Computed values

In2GeHfO7 (space group Cm, monoclinic)
functional: r²SCAN
remark: doubtful
harmonic average of the effective mass of holes over crystal directions: 2.215 mₑ

InGa2AlO6 (space group R3)
functional: HSE06@PBE
calculated electronic band gap: 4.38 eV

InAlO3 (space group R3c, rhombohedral), uniaxial strain ∥ [1-100]: +1.5%
functional: GGA-PBEsol
atomic volume: 10.3 A^3/atom

SiGe (space group P6_3/mmc, hexagonal)
functional: DFT-LDA
electronic density of states near the Fermi level (within about 0.2 eV): 0.355 states/eV per atom
isotropic shear modulus μ (Hill approximation): 32.19 GPa
VRH Young's modulus: 85.68 GPa
energy difference ΔE with respect to the Pmma phase: 336.6 meV/atom
Poisson's ratio (Voigt–Reuss–Hill average): 0.331
longitudinal sound velocity v_l (polycrystalline): 5.122 km s⁻¹

In4AlGaSe6, nanosheet
functional: GGA-PBEsol
calculated minimum direct band gap: 1.900 eV

wurtzite CdS (space group P6_3mc, hexagonal)
functional: PBE+rVV10L
atomic volume: 25.6 A^3/atom
experiment: volume = 25.12 Å³/atom (diffraction)

GeSi4 (space group R-3m, rhombohedral), uniaxial strain ∥ [1-100]: -1.5%
functional: PET-MAD-S 1.6 (machine-learned potential)
atomic volume: 20.5 A^3/atom

Cs2Ge2Cl3Br3 (space group Cm, monoclinic), [001], [010] shear strain component = +1.5%
functional: PET-OMAD-S (machine-learned potential)
strain energy: 0.111 meV/atom
shear stress τ: 0.086 GPa

NaMnH3 (space group Pm-3m, cubic), biaxially strained by -1.5% in the (111) plane
functional: GGA-PBEsol
remark: not the ground state
a-axis lattice constant: 3.667 Å
mass per unit volume: 2.727 g cm⁻³
mean nearest-neighbor separation: 1.981 Å
shortest H–neighbor distance in the first coordination shell: 1.834 Å
maximum first-shell bond length around hydrogen: 1.834 Å
perpendicular strain ε_⊥ along the (111) normal: 0.910 %

Mo3VSe4Te4 (space group Cm, monoclinic), uniaxial strain ∥ [100]: +1%
functional: r²SCAN+rVV10
atomic volume: 23.3 A^3/atom

Sr3YNiO6 (space group R-3c, rhombohedral)
functional: PBE+U
net spin moment: 0.09 Bohr magnetons per atom

HfZr2CN2 (space group Imm2), +1.8% shear strain between [010] and [100]
functional: GGA-PBEsol
mean nearest-neighbor separation: 2.274 Å
shortest Hf–neighbor distance in the first coordination shell: 2.257 Å
maximum first-shell bond length around hafnium: 2.284 Å

GeZn2O3 (space group P3m1, trigonal)
functional: HSE
calculated electronic band gap: 1.08 eV

SnPtTe4 (space group P-3m1, trigonal)
functional: GGA-PBE
electronic density of states near the Fermi level (within about 0.2 eV): 0.465 states/eV per atom

NaCl-type LiBr
functional: PBE+D3(BJ)
effective mass of electrons: 0.35 mₑ

Ga6S7 (space group P21/m)
functional: GGA-PBEsol
mass per unit volume: 4.455 g cm⁻³
mean nearest-neighbor separation: 2.403 Å
a-axis lattice constant: 8.430 Å
unit-cell edge length b: 3.630 Å
c: 15.94 Å
β angle of the conventional unit cell: 100.7 deg